Simulation summary

Q: What does DFT (r2SCAN) give for rock salt KF?
A: The mean lattice thermal conductivity at 300 K is 6.674 W/(m K) and the mean lattice thermal conductivity at 300 K with a single isotope of each element is 6.734 W/(m K).
Experimentally, KF (Fm-3m) has a thermal conductivity of 6.43 W/(m K) (300 K).

Task: estimate the DFT (r2SCAN) result for CaZnGa4O8 in #216.
Answer: mean lattice thermal conductivity at 300 K 7.586 W/(m K) and mean lattice thermal conductivity at 300 K with a single isotope of each element 7.625 W/(m K)

Q: What does PET-OMat-S (machine-learned potential) give for BeTe in #136 (1 GPa)?
A: The mean lattice thermal conductivity at 300 K is 24.29 W/(m K), the lattice thermal conductivity across the c axis at 300 K is 18.95 W/(m K), the lattice thermal conductivity along the c axis at 300 K is 34.98 W/(m K) and the mean lattice thermal conductivity at 300 K with a single isotope of each element is 28.55 W/(m K).

Q: What does DFT (r2SCAN) give for zinc blende HgTe?
A: The mean lattice thermal conductivity at 300 K is 1.287 W/(m K) and the mean lattice thermal conductivity at 300 K with a single isotope of each element is 1.290 W/(m K).
In the lab, it shows a thermal conductivity of 2 W/(m K) (298 K, undoped).

Task: estimate the DFT (PBEsol) result for YWN3 in #6 (remark: doubtful).
Answer: mean lattice thermal conductivity at 300 K 16.11 W/(m K) and mean lattice thermal conductivity at 300 K with a single isotope of each element 16.17 W/(m K)

Task: estimate the DFT (r2SCAN) result for InGaZnO4 in #160 (under biaxial strain of -1% in the (0001) plane).
Answer: mean lattice thermal conductivity at 300 K 25.52 W/(m K), lattice thermal conductivity across the c axis at 300 K 28.39 W/(m K), lattice thermal conductivity along the c axis at 300 K 19.79 W/(m K) and mean lattice thermal conductivity at 300 K with a single isotope of each element 26.16 W/(m K)

Q: What does DFT (r2SCAN) give for BaCu2O2 in I41/amd?
A: The mean lattice thermal conductivity at 300 K is 2.934 W/(m K), the lattice thermal conductivity across the c axis at 300 K is 3.271 W/(m K), the lattice thermal conductivity along the c axis at 300 K is 2.261 W/(m K) and the mean lattice thermal conductivity at 300 K with a single isotope of each element is 2.950 W/(m K).

Q: What does DFT (r2SCAN) give for cubic CaF2 (sheared by +3.38% between the [001] and [110] axes) (remark: doubtful)?
A: The mean lattice thermal conductivity at 300 K is 10.22 W/(m K) and the mean lattice thermal conductivity at 300 K with a single isotope of each element is 10.28 W/(m K).
Measurements on unstrained CaF2 (fluorite, Fm-3m) find a thermal conductivity of 9.7 W/(m K) (300 K).

Task: estimate the DFT (r2SCAN) result for ZnAlAsS in #160.
Answer: mean lattice thermal conductivity at 300 K 16.38 W/(m K), lattice thermal conductivity across the c axis at 300 K 16.39 W/(m K), lattice thermal conductivity along the c axis at 300 K 16.36 W/(m K) and mean lattice thermal conductivity at 300 K with a single isotope of each element 16.93 W/(m K)

Q: What does PET-OMAD-S (machine-learned potential) give for HfZrO4 in #65?
A: The mean lattice thermal conductivity at 300 K is 16.85 W/(m K) and the mean lattice thermal conductivity at 300 K with a single isotope of each element is 17.00 W/(m K).

Task: estimate the PET-OMat-S (machine-learned potential) result for GaAl2N3 in I-4m2.
Answer: mean lattice thermal conductivity at 300 K 106.0 W/(m K), lattice thermal conductivity across the c axis at 300 K 124.6 W/(m K) and mean lattice thermal conductivity at 300 K with a single isotope of each element 110.9 W/(m K)

Task: estimate the PET-OMat-S (machine-learned potential) result for Zr2N2Se in #164.
Answer: mean lattice thermal conductivity at 300 K 13.96 W/(m K), lattice thermal conductivity across the c axis at 300 K 16.46 W/(m K), lattice thermal conductivity along the c axis at 300 K 8.962 W/(m K) and mean lattice thermal conductivity at 300 K with a single isotope of each element 14.84 W/(m K)

Q: What does PET-OMAD-S (machine-learned potential) give for Ca2BN2I in #166?
A: The mean lattice thermal conductivity at 300 K is 4.051 W/(m K), the lattice thermal conductivity across the c axis at 300 K is 4.916 W/(m K), the lattice thermal conductivity along the c axis at 300 K is 2.319 W/(m K) and the mean lattice thermal conductivity at 300 K with a single isotope of each element is 4.082 W/(m K).

Task: estimate the DFT (PBEsol) result for wurtzite HgSe in P63mc (remark: doubtful).
Answer: mean lattice thermal conductivity at 300 K 1.073 W/(m K), lattice thermal conductivity across the c axis at 300 K 0.993 W/(m K), lattice thermal conductivity along the c axis at 300 K 1.231 W/(m K) and mean lattice thermal conductivity at 300 K with a single isotope of each element 1.075 W/(m K)
In the lab, HgSe (F-43m) shows a thermal conductivity of 0.01 W/(cm K) (300 K, lattice part) and a thermal conductivity of 1 W/(m K) (300 K).

Task: estimate the PET-OMat-S (machine-learned potential) result for CaZrN2 in #166 (1.5 GPa).
Answer: mean lattice thermal conductivity at 300 K 10.93 W/(m K), lattice thermal conductivity across the c axis at 300 K 12.46 W/(m K), lattice thermal conductivity along the c axis at 300 K 7.887 W/(m K) and mean lattice thermal conductivity at 300 K with a single isotope of each element 11.19 W/(m K)

Q: What does r2SCAN+rVV10 give for rhombohedral BN (3 GPa) (remark: doubtful: two programs disagree under rev-vdW-DF2)?
A: The mean lattice thermal conductivity at 300 K is 319.8 W/(m K), the lattice thermal conductivity across the c axis at 300 K is 468.6 W/(m K) and the mean lattice thermal conductivity at 300 K with a single isotope of each element is 381.2 W/(m K).
Experimentally, BN (cubic, F-43m) at ambient pressure has a thermal conductivity of 6 W/(cm K) (polycrystal). Experimentally, BN (hexagonal) at ambient pressure has a thermal conductivity of 0.62 W/(cm K) (in the basal plane, 293 K, pyrolytic (CVD), turbostratic).

Q: What does PET-OMat-S (machine-learned potential) give for Cu2SiTe3 in Imm2?
A: The mean lattice thermal conductivity at 300 K is 6.237 W/(m K) and the mean lattice thermal conductivity at 300 K with a single isotope of each element is 6.358 W/(m K).

Task: estimate the PET-MAD-S 1.6 (machine-learned potential) result for GaAlN2 in #129 (sheared by +3% between the [110] and [001] axes).
Answer: mean lattice thermal conductivity at 300 K 13.50 W/(m K), lattice thermal conductivity across the c axis at 300 K 14.85 W/(m K), lattice thermal conductivity along the c axis at 300 K 10.81 W/(m K) and mean lattice thermal conductivity at 300 K with a single isotope of each element 13.57 W/(m K)

Task: estimate the DFT (r2SCAN) result for NaS in R3m.
Answer: mean lattice thermal conductivity at 300 K 1.756 W/(m K), lattice thermal conductivity across the c axis at 300 K 1.980 W/(m K), lattice thermal conductivity along the c axis at 300 K 1.308 W/(m K) and mean lattice thermal conductivity at 300 K with a single isotope of each element 1.757 W/(m K)

Q: What does DFT (r2SCAN) give for wurtzite ZnSe in #186?
A: The mean lattice thermal conductivity at 300 K is 17.43 W/(m K), the lattice thermal conductivity across the c axis at 300 K is 17.03 W/(m K), the lattice thermal conductivity along the c axis at 300 K is 18.23 W/(m K) and the mean lattice thermal conductivity at 300 K with a single isotope of each element is 18.47 W/(m K).
Measurements on ZnSe (F-43m) find a thermal conductivity of 18 W/(m K) (300 K, CVD material) and a thermal conductivity of 18 W/(m K) (polycrystal, CVD). Measurements on ZnSe (sphalerite, F-43m) find a thermal conductivity of 19 W/(m K).

Q: What does DFT (r2SCAN) give for Ti3GeO8 in #21?
A: The mean lattice thermal conductivity at 300 K is 13.40 W/(m K) and the mean lattice thermal conductivity at 300 K with a single isotope of each element is 13.50 W/(m K).

Q: What does PET-MAD-S 1.6 (machine-learned potential) give for wurtzite AlP in P63mc (at 6 GPa)?
A: The mean lattice thermal conductivity at 300 K is 126.5 W/(m K), the lattice thermal conductivity across the c axis at 300 K is 128.2 W/(m K), the lattice thermal conductivity along the c axis at 300 K is 123.0 W/(m K) and the mean lattice thermal conductivity at 300 K with a single isotope of each element is 126.5 W/(m K).
Experiment gives AlP (sphalerite, F-43m) at ambient pressure a thermal conductivity of 92 W/(m K) (300 K). Experiment gives AlP (zincblende, F-43m) at ambient pressure a thermal conductivity of 0.9 W/(cm K).

Task: estimate the PET-OMat-S (machine-learned potential) result for Mg3ZnO4 in #221.
Answer: mean lattice thermal conductivity at 300 K 15.61 W/(m K) and mean lattice thermal conductivity at 300 K with a single isotope of each element 16.16 W/(m K)

Q: What does PET-OMat-S (machine-learned potential) give for anhydrite (CaSO4) in #63 (under uniaxial strain of +1.6% in the [100] direction)?
A: The mean lattice thermal conductivity at 300 K is 4.116 W/(m K) and the mean lattice thermal conductivity at 300 K with a single isotope of each element is 4.148 W/(m K).
When unstrained CaSO4 (Cmcm) is measured, the thermal conductivity is 5.2 W/(m K) (273 K).

Task: estimate the PET-OMAD-S (machine-learned potential) result for rhombohedral Al4C3 in #166 (under uniaxial strain of +2.4% in the [11-20] direction).
Answer: mean lattice thermal conductivity at 300 K 18.07 W/(m K), lattice thermal conductivity across the c axis at 300 K 19.18 W/(m K), lattice thermal conductivity along the c axis at 300 K 15.84 W/(m K) and mean lattice thermal conductivity at 300 K with a single isotope of each element 18.11 W/(m K)

Q: What does PET-OMAD-S (machine-learned potential) give for InAl2NP2 in #119 (sheared by +1.5% between the [100] and [001] axes)?
A: The mean lattice thermal conductivity at 300 K is 12.35 W/(m K), the lattice thermal conductivity across the c axis at 300 K is 15.58 W/(m K) and the mean lattice thermal conductivity at 300 K with a single isotope of each element is 12.37 W/(m K).

Task: estimate the PET-OMAD-S+D3(BJ) (machine-learned potential) result for MgSiO3 in #12 (under biaxial strain of +1.6% in the (001) plane).
Answer: mean lattice thermal conductivity at 300 K 24.32 W/(m K) and mean lattice thermal conductivity at 300 K with a single isotope of each element 24.80 W/(m K)
When unstrained MgSiO3 (enstatite, Pbca) is measured, the thermal conductivity is 4.5 W/(m K) (298 K, average of literature measurements, mostly 20-35 C).

Q: What does DFT (PBEsol) give for Li2MgZnAs2 in #115 (superlattice, 2/2 stacking)?
A: The mean lattice thermal conductivity at 300 K is 4.837 W/(m K), the lattice thermal conductivity across the c axis at 300 K is 5.355 W/(m K), the lattice thermal conductivity along the c axis at 300 K is 3.801 W/(m K) and the mean lattice thermal conductivity at 300 K with a single isotope of each element is 4.941 W/(m K).

Q: What does PET-OMAD-S (machine-learned potential) give for ZnO in Pm-3n?
A: The mean lattice thermal conductivity at 300 K is 14.50 W/(m K) and the mean lattice thermal conductivity at 300 K with a single isotope of each element is 15.13 W/(m K).
As measured, ZnO (P63mc) has a thermal conductivity of 60 W/(m K) (300 K).

Q: What does DFT (r2SCAN) give for InN in F-43m?
A: The mean lattice thermal conductivity at 300 K is 119.7 W/(m K) and the mean lattice thermal conductivity at 300 K with a single isotope of each element is 121.3 W/(m K).
Measurements on InN (wurtzite, P63mc) find a thermal conductivity of 1 W/(cm K) (300 K).

Task: estimate the DFT (r2SCAN) result for HgGaSbTe in #160 (remark: doubtful: two programs disagree under PBEsol).
Answer: mean lattice thermal conductivity at 300 K 2.224 W/(m K), lattice thermal conductivity along the c axis at 300 K 1.698 W/(m K) and mean lattice thermal conductivity at 300 K with a single isotope of each element 2.241 W/(m K)

Task: estimate the PET-MAD-S 1.6 (machine-learned potential) result for LaTaO4 in #13.
Answer: mean lattice thermal conductivity at 300 K 5.642 W/(m K) and mean lattice thermal conductivity at 300 K with a single isotope of each element 5.644 W/(m K)